RuPt (space group Pmmn) by r2SCAN meta-GGA → field gradient's asymmetry (Ru) 0.57, highest NQR line (Ru) 1.40 MHz, field gradient Vzz (Pt) -2.40 ×10²¹ V/m², field gradient's asymmetry (Pt) 0.05
YVO3 (space group P21/c) by r²SCAN+U → calculated least direct gap 1.36 eV; vs expt.: YVO3 (Pnma): optical gap = 1.6 eV (at a low temperature, by spectroscopic ellipsometry, on a single crystal)